Calculated properties

Within rev-vdW-DF2, Pt1 Se6 Sn1 V1 (P3m1) ((0001) plane strained biaxially by +1%) is found to have an a-axis length of 3.758 angstrom, a unit cell dimension c of 16.69 angstrom, a D_calc of 6.823 g/cc, an average nearest-neighbour interatomic distance of 2.604 angstrom, a shortest Pt nearest-neighbour distance of 2.529 angstrom and a longest Pt–neighbour distance in the first coordination sphere of 2.533 angstrom. K2NiF4-type Sr2SnO4 (I4/mmm) was studied in HSE06@PBE, where its computed E_g equals 4.5 eV. When Sr2SnO4 (Cmce) is measured, the optical gap is 4.6 eV (roughly, at an unstated temperature, by optical absorption). Within r²SCAN, Fe5CoSe6 (P-3m1) (+1.5% uniaxial strain along [11-20], other dimensions held) (remark: doubtful: the cells may be in different spin or electronic states, so their differences needn't come from the stated change) is found to have a net spin moment of 1.4 Bohr magnetons per atom. Fe3 La2 Ru3 Si4 (P2/m) ([010] axis strained by -1.5%, remaining dimensions unchanged) was studied in GGA-PBE, where its net spin moment equals 0.3 Bohr magnetons per atom. Mg3 O2 Se1 (P-3m1) was studied in revTPSS, where its E_form equals -2.0 eV atom⁻¹. Within PET-OMat-S (machine-learned potential), B4N3P (Amm2) is found to have an E_form of -0.6 eV atom⁻¹. Within PBE+D3(BJ), TiMoS2Se2 (P3m1) (-0.5% uniaxial strain along [1-100]) (remark: doubtful) is found to have a DOS within ~0.2 eV of E_F of 0.216 states/eV per atom. Within r²SCAN, SnWO5 (Pmn21) is found to have a computed E_g of 1.2 eV.